## rhombohedral ScGaO3 [R32, No. 155], ε_biax = +2.4% in the (0001) plane, all other strains zero
B3LYP+D3(BJ) results
calculated band gap: 5.19 eV

## Ga2Se2Te [R3m]
MS2 results
density of states N(E) averaged over approximately E_F ± 0.2 eV: 0.279 states/eV per atom

## TaNbC [P3m1], +4.5% biaxial strain in the (10-10) plane, other dimensions held
LDA results
remark: doubtful: the k-mesh, or the interpolation on it, may be too coarse
density of states N(E) averaged over approximately E_F ± 0.2 eV: 0.287 states/eV per atom

## trigonal Hf3ZrS3Se5 [P3m1, No. 156], (0001) plane strained biaxially by +3.6%
PET-OMAD-S+D3(BJ) (machine-learned potential) results
strain energy: 22.45 meV per atom
average in-plane stress (tensile positive): 4.446 GPa

## cubic zirconium dodecaboride (ZrB12) [Fm-3m, No. 225]
PBEsol results
mean atomic volume: 7.7 Å3/atom
expt.: volume 7.81 Å³/atom (140 K, diffraction)

## rhombohedral copper stannate (CuSnO3) [R-3, No. 148]
PBE results
remark: not the ground state
mass per unit volume: 6.513 g/cc
mean NN distance: 2.071 angstrom
a: 5.359 angstrom
unit cell dimension c: 14.16 angstrom
mean distance between the copper site and the 6 closest atoms: 2.152 angstrom

## tetragonal SrCaO2 [P4/mmm, No. 123]
PBE results
calculated minimum vertical band gap: 3.295 eV

## rock-salt zirconium nitride, (001) plane strained biaxially by +2.4%
WC results
density of states N(E) averaged over approximately E_F ± 0.2 eV: 0.349 states/eV per atom
average v_F: 9.682 10⁵ m/s